Calculated properties

Within mBJ, LaLuO3 (P3m1) (-1.6% biaxial strain in the (11-20) plane) is found to have a direction-averaged hole mass m_h (harmonic mean) of 1.647 m_e. Within SevenNet-0 (machine-learned potential), cubic CrRh3 (Pm-3m, no. 221) is found to have a volume per atom of 13.8 Å³ per atom. orthorhombic Ti6Fe5Al (Immm, no. 71) was studied in PBEsol, where its theoretical band gap equals 0.00 eV. InGaAlN3 (P3m1) was studied in r2SCAN, where its ρ equals 5.649 g/cm3, its mean NN distance equals 1.941 Å, its a equals 3.263 Å, its c equals 8.082 Å and its ⟨d⟩ from the N site to its 4 NNs equals 2.009 Å. Cu2HgZrS2Te2 (C2) (-2.25% uniaxial strain along [001]) was studied in PBEsol, where its direction-averaged hole mass m_h (harmonic mean) equals 0.565 m_e. Within PBEsol, wurtzite magnesium sulphide (P6_3mc, no. 186) (started as wurtzite) is found to have a formation energy of -1.42 eV atom⁻¹. In the lab, MgS (Fm-3m) shows a formation enthalpy of -84.39 kcal/mol, or -1.83 eV/atom (298 K). Within rigid-ion Morse (force field), orthorhombic dilithium metasilicate (Cmc2_1, no. 36) is found to have a volume per atom of 10.0 Å³ per atom. When Li2SiO3 (Cmc21) is measured, the volume is 9.83 Å³/atom (298 K, diffraction). HgTe (P3221) (-3.6% uniaxial strain along [0001], other dimensions held) was studied in HSE06, where its mean NN distance equals 2.704 Å, its shortest Hg–neighbor distance in the first coordination shell equals 2.704 Å and its maximum distance from Hg to its first-shell neighbors equals 2.704 Å. Within PBEsol, rhombohedral TiWRuCo3 (R3m, no. 160) (remark: doubtful) is found to have a total magnetic moment per atom of 0.04 Bohr magnetons per atom. hexagonal Hf5Ge3 (P6_3/mcm, no. 193) (-0.5% biaxial strain in the (0001) plane) was studied in r2SCAN, where its electronic density of states near the Fermi level (within about 0.4 eV) equals 0.458 states/eV per atom, its strain-induced change in total energy equals 1.197 meV per atom and its mean in-plane normal stress in the tension-positive convention equals -1.870 GPa. rhombohedral Pb3Ge2SSe4 (R3m, no. 160) was studied in r2SCAN, where its direction-averaged hole mass m_h (harmonic mean) equals 0.177 m_e. BaSrGeAs2 (P21) (+1.5% biaxial strain in the (001) plane, other dimensions held) was studied in HSE06, where its theoretical band gap equals 1.01 eV. orthorhombic ordered Mo0.5W0.5Co2Ni (Cmmm, no. 65) (+2.4% biaxial strain in the (010) plane) was studied in LDA, where its electronic density of states near the Fermi level (within about 0.2 eV) equals 1.234 states/eV per atom. Within SevenNet-0 (machine-learned potential), tetragonal CrFe2ZnN (P4/mmm, no. 123) is found to have a lowest optical phonon frequency at Γ (imaginary shown as negative) of -108.3 cm-1. Within SevenNet-0 (machine-learned potential), rhombohedral AuAlSe2 (R3m, no. 160) is found to have a formation energy of -0.43 eV atom⁻¹. Within PBEsol, tetragonal magnesium dicarbide (P4_2/mnm, no. 136) (+1.5% biaxial strain in the (110) plane, other dimensions held) is found to have a m_e* of 0.43 m_e.